{"compound": "tetragonal LuSbN2F2", "space_group": "P-4m2", "method": "revTPSS", "calculated smallest valence-to-conduction band gap at the same k-point [eV]": 0.540}
{"compound": "stishovite (silicon dioxide)", "system": "uniaxial strain ε = -1.2% along [110]", "method": "LDA", "calculated band gap Eg [eV]": 5.78, "lab value": "unstrained SiO2 (P42/mnm): optical gap = 8.75 eV (single crystal, 290 K, optical absorption threshold)"}
{"compound": "tetragonal In6AlAs7", "space_group": "I-4m2", "method": "PBE0", "calculated smallest valence-to-conduction band gap at the same k-point [eV]": 1.253}
{"compound": "trigonal GeSi5C6", "space_group": "P3m1", "method": "PBEsol", "ΔEf [eV/atom]": -0.16}
{"compound": "cubic Mg2Pb (magnesium plumbide)", "space_group": "Fm-3m", "system": "uniaxial strain ε = -1% along [110]", "method": "PBE", "electronic density of states near the Fermi level (within about 0.2 eV) [states/eV per atom]": 0.098, "elastic strain energy [meV/atom]": 0.429, "uniaxial stress (tension positive) [GPa]": -0.523}
{"compound": "monoclinic ordered Cd0.5Zn0.5Te", "space_group": "Cm", "method": "GLLB-SC", "hole effective mass (harmonic mean over directions) [mₑ]": 0.242}
{"compound": "orthorhombic Cu2SeBr2", "space_group": "Pmmm", "system": "at p = 1 GPa", "method": "r2SCAN+D3(BJ)", "lattice parameter a [Å]": 3.685, "b [Å]": 3.632, "unit-cell parameter c [Å]": 9.237, "mass density [g cm⁻³]": 4.914, "average nearest-neighbor distance ⟨dNN⟩ [Å]": 2.341, "shortest bond length from Se to its first coordination sphere [Å]": 2.358}
{"compound": "monoclinic ordered NbSe0.25Te1.75", "space_group": "Pm", "method": "rVV10", "ΔEf [eV/atom]": -0.42}
{"compound": "ordered In0.75Ga0.25Se", "system": "two-dimensional structure", "method": "HSE06@PBE", "remark": "doubtful", "VBM depth below vacuum [eV]": 6.40}
{"compound": "tetragonal MgCd2ZnSe4", "space_group": "I-4", "method": "PBE", "C13 [GPa]": 40.68, "C33 [GPa]": 61.90, "C44 [GPa]": 24.61, "Poisson's ratio (Voigt–Reuss–Hill average)": 0.336, "vL (polycrystal) [km s⁻¹]": 3.863, "speed of sound (shear waves, polycrystal) [km s⁻¹]": 1.921}
{"compound": "pyrite-type nickel disulfide", "system": "-1% equibiaxial strain in (001)", "method": "PET-MAD-S 1.6 (machine-learned potential)", "elastic strain energy [meV/atom]": 0.841, "mean in-plane stress (negative in compression) [GPa]": -0.806}
{"compound": "InGaN2", "space_group": "P-4m2", "system": "+2% uniaxial strain along [110]", "method": "PBE", "elastic strain energy [meV/atom]": 1.294, "uniaxial stress (tension positive) [GPa]": 2.370}
{"compound": "hexagonal ZrN (zirconium mononitride)", "space_group": "P63/mmc", "system": "using the NbN cell parameters", "method": "LAK", "remark": "doubtful", "average Fermi velocity [10⁵ m/s]": 5.042}
{"compound": "ZrPtSe3Te", "system": "two-dimensional structure, +2% in-plane biaxial strain", "method": "LDA", "remark": "doubtful", "electronic density of states near the Fermi level (within about 0.2 eV) [states/eV per atom]": 0.229}
{"compound": "hexagonal IrAl3", "space_group": "P-6m2", "method": "PBEsol", "remark": "doubtful", "average Fermi velocity [10⁵ m/s]": 5.619}
{"compound": "trigonal ordered In0.5Ga0.5P", "space_group": "P3m1", "method": "PBE0", "calculated band gap Eg [eV]": 2.08, "lab value": "In0.5Ga0.5P (phase not stated): band gap = 1.83 eV (p-type layer in tandem cell)"}
{"compound": "PtTe2", "system": "sheet, +2.25% uniaxial strain along a shortest lattice vector", "method": "PET-MAD-S 1.6 (machine-learned potential)", "elastic strain energy [meV/atom]": 3.563, "2D uniaxial stress σ (positive in tension) [N/m]": 1.099}
{"compound": "monoclinic ordered Ge0.75Si0.25O2", "space_group": "C2/m", "method": "PET-OMat-S+D3(BJ) (machine-learned potential)", "cell volume per atom [Å^3/atom]": 9.1}
{"compound": "orthorhombic FeCoNi2", "space_group": "Pmm2", "method": "PBEsol", "magnetization M [μB per atom]": 1.38}
{"compound": "Pd5AlI2", "system": "sheet", "method": "WC", "electronic density of states near the Fermi level (within about 0.2 eV) [states/eV per atom]": 0.355}
{"compound": "YAlO3", "space_group": "R32", "method": "SevenNet-0 (machine-learned potential)", "C44 [GPa]": 71.34, "Poisson's ratio (Voigt–Reuss–Hill average)": 0.307, "vL (polycrystal) [km s⁻¹]": 7.536, "speed of sound (shear waves, polycrystal) [km s⁻¹]": 3.975, "ΘD (elastic) [K]": 582.9, "lab value": "YAlO3 (Pnma): longitudinal speed of sound = 8.127 km/s (isotropic value from measured K); YAlO3 (perovskite structure, Pnma): transverse speed of sound = 4.57 km/s (polycrystal)"}
{"compound": "cubic AlN (aluminum nitride)", "space_group": "F-43m", "system": "uniaxial strain ε = -0.75% along [111]", "method": "PBE+D4", "remark": "without LO-TO splitting", "top zone-centre optical mode [cm-1]": 667, "lab value": "AlN (F-43m): highest zone-centre phonon = 646 cm⁻¹ (film, infrared spectroscopic ellipsometry)"}
{"compound": "AgNi", "space_group": "P3m1", "system": "on the lattice of AgCu", "method": "PBEsol", "electronic density of states near the Fermi level (within about 0.2 eV) [states/eV per atom]": 1.139, "average Fermi velocity [10⁵ m/s]": 2.497, "near-EF spin polarization [%]": -66.39, "maximum local spin moment [Bohr magnetons]": 0.566}
{"compound": "trigonal ordered Sn0.125Si0.875C", "space_group": "P3m1", "system": "-1.6% equibiaxial strain in (0001)", "method": "r²SCAN", "lattice parameter a [Å]": 3.087, "unit-cell parameter c [Å]": 20.71, "mass density [g cm⁻³]": 3.996, "average nearest-neighbor distance ⟨dNN⟩ [Å]": 1.889, "shortest bond length from C to its first coordination sphere [Å]": 1.839, "largest C–ligand distance in the first coordination shell [Å]": 2.029}
{"compound": "α-sodium disulfide", "system": "uniaxial strain ε = -3% along [1-100]", "method": "PBE", "mean transverse normal strain [%]": 0.753}
{"compound": "Ge2PBr", "system": "two-dimensional structure", "method": "PBE", "VBM depth below vacuum [eV]": 5.50}
{"compound": "CsKH6SnO6", "space_group": "R3", "system": "+1% biaxial strain in the (0001) plane", "method": "PBE", "me* [mₑ]": 0.44}
{"compound": "zinc-blende GaSb", "space_group": "F-43m", "system": "-4.5% biaxial strain in the (111) plane", "method": "PBE+D4", "cell volume per atom [Å^3/atom]": 27.0}
{"compound": "RbRe2O6", "space_group": "Fd-3m", "method": "HSE06", "maximum local spin moment [Bohr magnetons]": 1.330}
{"compound": "hcp cadmium metal", "space_group": "P63/mmc", "method": "LDA", "electronic density of states near the Fermi level (within about 0.2 eV) [states/eV per atom]": 0.270, "average Fermi velocity [10⁵ m/s]": 12.65, "directionally averaged bare plasma frequency [eV]": 7.749, "free-carrier plasma energy in the ab plane [eV]": 7.673, "ħω_p,c [eV]": 7.900, "⟨ρλ⟩ (orientational average) [10⁻¹⁶ Ω m²]": 12.02}
{"compound": "cubic vanadium mononitride", "method": "TPSS", "electronic density of states near the Fermi level (within about 0.2 eV) [states/eV per atom]": 0.845, "average Fermi velocity [10⁵ m/s]": 4.346}
{"compound": "orthorhombic SrCaNi5Zn5", "space_group": "Cmm2", "system": "uniaxial strain ε = +3% along [100]", "method": "TPSS", "cell volume per atom [Å^3/atom]": 15.4}